First-principles data

[DFT-r2SCAN] Ni4Cu4GaAl7 in P4mm: bulk modulus B = 156 GPa
[DFT-r2SCAN] Au3 Ca1 Cu1 Si4 Y3 in C2/m, No. 12: shear modulus of elasticity = 50 GPa, Young's modulus (Y) = 129 GPa
[DFT-r2SCAN] BaNi5Ga3 in P63/mmc: mass density = 7.57 g/cm³, energy relative to competing phases = 45 meV/atom, cohesive energy (E_coh) = 4.07 eV per atom, electronic density of states at the Fermi level N(EF) = 0.55 per eV per atom
[DFT-r2SCAN] intermetallic DyPdCu4 in F-43m, No. 216: volume = 14 Å3/atom
[DFT-r2SCAN] Fe4Co5Ge2 in P-4m2: largest atomic magnetic moment = 3.05 μ_B, volume magnetization μ0M = 1.66 T, Fermi-level spin polarization magnitude = 52 %, FM stabilisation energy against the most favourable competing order = 26 meV per magnetic atom
[r2SCAN+rVV10] Li3Al3SbAsTe2Br2 in Pmm2: bulk modulus B = 35 GPa
[DFT-r2SCAN] CoV3N4 (cobalt vanadium nitride) in P63/mmc, No. 194, neutral Va_N, N-rich: formation energy E_f = 2.1 eV
[r2SCAN+rVV10] Ac2 Mg1 N4 Si1 in P21/m, No. 11: shear modulus of elasticity = 65 GPa, Young's modulus (Y) = 167 GPa
[DFT-HSE06] HfTi2O6 (hafnium titanium oxide) in Fddd, No. 70: calculated minimum direct energy gap = 4.07 eV
[r2SCAN+U] Cr1 O24 Sr7 Ta4 V4 in P1, No. 1: volume = 12 Å3/atom
[r2SCAN+U] CsRb3Mg2V2F12 in P63/mmc: bulk modulus B = 41 GPa
[RPBE] YNb4S8 (yttrium niobium sulfide) in P63/mmc, No. 194, (0001) surface: *CO adsorption energy ΔE from RPBE = -0.58 eV
[DFT-PBEsol] intermetallic Ti3CuAu2 in Pmma, No. 51: shear modulus of elasticity = 59 GPa, Young's modulus (Y) = 156 GPa
[r2SCAN+rVV10] intermetallic CsLi2BaPt2 in P4/nmm, No. 129: mass density = 7.45 g/cm³, energy relative to competing phases = 139 meV/atom, cohesive energy (E_coh) = 3.48 eV per atom, electronic density of states at the Fermi level N(EF) = 0.42 per eV per atom
[DFT-r2SCAN] Y2Cd5O8 (yttrium cadmium oxide) in Immm, No. 71: mass density = 6.84 g/cm³, energy relative to competing phases = 134 meV/atom, cohesive energy (E_coh) = 4.41 eV per atom
[DFT-r2SCAN] Sr5Cu6O8 (strontium copper oxide) in Im-3m, No. 229, (100) surface (remark: may be polar): specific surface energy = 0.8 J/m2
[DFT-r2SCAN] YAlO3 in C2/c: ε∞ = 3.88, lowest Γ-point optical vibrational wavenumber = 60 cm^-1, highest phonon frequency at Γ with the non-analytical term correction = 772 cm^-1; vs expt.: YAlO3 (orthorhombic distorted perovskite (Pbnm), Pnma): electronic permittivity = 3.7 (single crystal, along c, 300 K, spectroscopic ellipsometry)
[DFT-r2SCAN] Na3Cd2SbO6 in Fddd: magnetic moment = 0.0 Bohr magnetons per atom
[DFT-r2SCAN] C2 Hg1 P1 S2 Ta4 in P-6m2, No. 187: mass density = 10.43 g/cm³, cohesive energy (E_coh) = 6.50 eV per atom, electronic density of states at the Fermi level N(EF) = 0.387 per eV per atom
[DFT-r2SCAN] Ba5 O4 Te1 in Cmcm, No. 63: formation energy = -2.5 eV per atom
[DFT-r2SCAN] LaTa6Mo2C8 in P-1: volume = 14 Å3/atom
[DFT-r2SCAN] ordered LiSr1.5Ca0.5YMg5N6 in P3m1, No. 156: formation energy = -1.0 eV per atom
[DFT-r2SCAN] CaY6Nb6O18 (calcium yttrium niobium oxide) in R-3, No. 148, neutral v_Nb: net moment change per monovacancy (ΔM_vac) = 1 μ_B
[DFT-r2SCAN] ordered Sr0.75Ca0.25O in Pm-3m, No. 221: magnetic moment = 0.0 Bohr magnetons per atom
[DFT-r2SCAN] Li6UZr2N6 (lithium uranium zirconium nitride) in P-31m, No. 162: shear modulus of elasticity = 94 GPa, Young's modulus (Y) = 228 GPa
[HSEsol] Al2 B1 Ga3 La6 O24 Sc4 in I-4, No. 82: magnetic moment = 0.0 Bohr magnetons per atom
[DFT-r2SCAN] Y3IrTe2 (yttrium iridium telluride) in P-3m1, No. 164, face: (0 1 2), element: Ir: E_surf of the energetically most favourable (012) termination = 0.65 J/m2, electron work function ϕ of the (012) facet in its energetically favoured termination = 3.30 eV, Ir fraction of the (012) surface in top view = 14 %
[DFT-r2SCAN] ordered Ba0.25Sr0.75Te0.5Se0.5(111) slab in P4/nmm, No. 129: specific surface energy = 0.4 J/m2
[RPBE] Al7 As14 Ga8 Ge2 Si1(100) slab in Fmm2, No. 42 (remark: on the Ga2Al2GeAs3 side of (100), N next to Al, H to Ge): DFT-RPBE NH3 dissociation barrier relative to the adsorbed molecule = 1.02 eV, RPBE energy of the NH3 dissociation transition state relative to the gas-phase molecule and clean surface = -0.06 eV, dissociative chemisorption energy of NH3 with fragments on neighbouring sites at the RPBE level = -0.43 eV
[DFT-r2SCAN] BaGaTh6N4 (barium gallium thorium nitride) in P4/mmm, No. 123: mass density = 9.99 g/cm³, energy relative to competing phases = 157 meV/atom, cohesive energy (E_coh) = 6.07 eV per atom, electronic density of states at the Fermi level N(EF) = 0.46 per eV per atom
[r2SCANh] CuTiS2 in R3m: formation energy = -1.2 eV per atom
[the RPA on formation and cohesion (on r2SCAN's orbitals)] As1 C1 Th2 in R-3m, No. 166: energy of formation from the elements within the RPA = -0.93 eV per atom